At the r2SCAN+rVV10 level, As₂Ba₂Ca [P2₁/c, No. 14] shows an energy of formation of -1.38 eV/atom.
At the r2SCAN meta-GGA level, C₁₆K₈Na₇Ru [Pm, No. 6] shows an energy of formation of 0.20 eV/atom.
According to r2SCAN+rVV10, ordered RhIn₀.₅Ga₀.₅ [P4/mmm, No. 123] has an energy of formation of -0.63 eV/atom.
According to r2SCAN meta-GGA, Li2CaTiO4 [P3121] has an energy of formation of -2.91 eV/atom.
According to r2SCAN meta-GGA, LuTc₂ [P6₃/mmc, No. 194] has an energy of formation of -0.28 eV/atom.
At the r2SCAN meta-GGA level, Ca2AuC8 [C2/m] shows an energy of formation of -0.16 eV/atom.
According to r2SCAN meta-GGA, Ta3Co3GaSb2 [Imm2] has an energy of formation of -0.27 eV/atom.
At the r2SCAN meta-GGA level, Th3Ni13B2 [P6/mmm] shows an energy of formation of -0.43 eV/atom.
At the r2SCAN meta-GGA level, KS₄Th₂ [P2₁/m, No. 11] shows an energy of formation of -2.02 eV/atom.
At the r2SCAN meta-GGA level, Ca₄N₄Ti [P-43n, No. 218] (no spin) shows an energy of formation of -1.28 eV/atom.
According to r2SCAN meta-GGA, O₆Pb₂Zr [P4₂/mnm, No. 136] has an energy of formation of -1.84 eV/atom.
At the r2SCAN+rVV10 level, Hf₂₈N₂₉ [R-3m, No. 166] shows an energy of formation of -1.97 eV/atom.
At the r2SCAN+rVV10 level, K₅Se₈YZr₃ [P3m1, No. 156] shows an energy of formation of -1.57 eV/atom.
According to r2SCAN meta-GGA, S₁₈Sc₁₇Se₁₈Sn [P1, No. 1] has an energy of formation of -1.61 eV/atom.
According to r2SCAN meta-GGA, BiIr₃Sn₂TaVZr [Cm, No. 8] has an energy of formation of -0.57 eV/atom.
At the r2SCAN meta-GGA level, Mo16Ga5Al7B16 [Cmm2] shows an energy of formation of -0.43 eV/atom.
At the r2SCAN meta-GGA level, Hf₂N₄Th [Pnma, No. 62] shows an energy of formation of -1.89 eV/atom.
At the r2SCAN+rVV10 level, 2H-MoTe2 [P63/mmc] shows an energy of formation of -0.29 eV/atom. Measurements on MoTe2 (P21/m) find a formation enthalpy of -84 kJ/mol (powder, 298.15 K, quoted from O'Hare and Hope).
At the r2SCAN meta-GGA level, BaS₅Si₂ [I-42m, No. 121] shows an energy of formation of -1.21 eV/atom.
According to r2SCAN+rVV10, Cd₂LaPt [Cmcm, No. 63] has an energy of formation of -0.74 eV/atom.
According to r2SCAN meta-GGA, Lu4Bi2Mg5Ge5O24 [I-42d] has an energy of formation of -2.61 eV/atom.
According to r2SCAN+U+rVV10, F₆NiSr₂ [P-3, No. 147] has an energy of formation of -3.60 eV/atom.
According to r2SCAN meta-GGA, CF₂Sc₂ [P-3m1, No. 164] has an energy of formation of -2.70 eV/atom.
At the HSE06 hybrid DFT level, HgO₄Si₂ [P-3m1, No. 164] shows an energy of formation of -2.48 eV/atom.